When Be₄Si₂O₇(OH)₂ (Cmc2₁) is calculated with r²SCAN, the volume is 8.9 Å^3/atom. Experimentally, it has a volume of 8.94 Å³/atom (diffraction).